Crystal, Symmetry, Case, Theory, Remark, Result, lab value
Ba3La, Pmm2, -, PBEsol, -, vL (polycrystal) 2.100 km s⁻¹; transverse wave speed cT in a polycrystalline solid 1.190 km s⁻¹; Debye temperature ΘD from the average sound velocity 107.8 K, -
Ir2MnTa, I-4m2, -, PBEsol, not the ground state, incompressibility 270 GPa, -
CdGa4P4Te, R3m, -, r2SCAN, -, lowest zone-centre optic mode frequency (negative when imaginary) 24.75 cm-1, -
Ca2La4NOSn2, I4/mmm, -, r2SCAN, -, average volume per atom 25.3 Å³ per atom, -
CoSc4, I4/m, -, PBEsol, -, formation enthalpy -0.14 eV/atom, -
Ba2SnGe, Amm2, +0.75% biaxial strain in the (001) plane, r2SCAN, without LO-TO splitting, highest Γ-point phonon frequency 160 cm-1, -
chalcopyrite AgAlSe2, I-42d, -, r²SCAN+D4, -, average volume per atom 24.3 Å³ per atom, volume 23.83 Å³/atom (diffraction)
Zr2Ru3PtSi3, Amm2, -, HSE06, -, DOS within ~0.2 eV of EF 0.403 states/eV per atom, -
cubic perovskite BaFeO3, -, -, rVV10+U, -, total magnetic moment per atom 0.82 Bohr magnetons per atom, "saturation moment per atom 0.7 μB (cubic perovskite, powder, in a saturating field, magnetisation)"
InKMg2S2Se2, Fmm2, -, r2SCAN, -, formation enthalpy -1.26 eV/atom, -
CoNi3, R-3m, -, EAM (force field), -, lowest zone-centre optic mode frequency (negative when imaginary) 46.69 cm-1, -
hexagonal zinc telluride, P6_3mc, under +3.38% shear between [0001] and [1-100], GW (G0W0@r²SCAN), -, computed minimum direct band gap 2.477 eV, "ZnTe (P63mc): band gap 2.3 eV (nanostructure, micro-photoluminescence of single nanowires at room temperature)"
IrSi2, Fm-3m, -, HSE06, -, formation enthalpy -0.60 eV/atom, -
Ga2Na2Se3Te, C2, -, r2SCAN, -, conduction-band effective mass 0.24 m0, -
H4In3S4Tl, P1, -, rVV10, -, formation enthalpy -0.33 eV/atom, -
CdGe2PdY, I-4m2, -, MACE-MPA-0 (machine-learned potential), -, formation enthalpy -0.54 eV/atom, -
wurtzite CdSe, P63mc, at 2 GPa, PET-MAD-S 1.6 (machine-learned potential), -, average volume per atom 27.8 Å³ per atom, CdSe (P63mc) at ambient pressure: volume 28.05 Å³/atom (diffraction)
AlInTe2, I4/mcm, -, WC, -, average volume per atom 29.6 Å³ per atom, -
Al2BGa2P5, R3m, -, PET-OMat-S+D3(BJ) (machine-learned potential), -, C44 45.55 GPa; ν_VRH 0.269; HV (empirical estimate) 7.843 GPa; vL (polycrystal) 7.129 km s⁻¹; transverse wave speed cT in a polycrystalline solid 4.008 km s⁻¹; Debye temperature ΘD from the average sound velocity 502.6 K, -
GaIr2Ti, Fm-3m, -, MS-B86bl, -, formation enthalpy -0.71 eV/atom, -
CdHgZnTe3, Imm2, -, PET-OMAD-S (machine-learned potential), -, G_Hill 15.55 GPa; isotropic Young's modulus in the Voigt–Reuss–Hill (VRH) scheme 41.64 GPa; ν_VRH 0.339; vL (polycrystal) 3.120 km s⁻¹; transverse wave speed cT in a polycrystalline solid 1.542 km s⁻¹; Debye temperature ΘD from the average sound velocity 162.0 K, -
wurtzite boron arsenide, P6_3mc, -3% uniaxial strain parallel to [0001], r2SCAN, -, E_strained − E_unstrained 15.96 meV atom⁻¹; uniaxial stress σ (positive in tension) -12.70 GPa, -
Ag3NbSe3Te, R3m, -, PBEsol, -, average volume per atom 28.7 Å³ per atom, -
O6PbRuTe, P312, ε_biax = -2% in the (0001) plane, r2SCAN, without LO-TO splitting, highest Γ-point phonon frequency 663 cm-1, -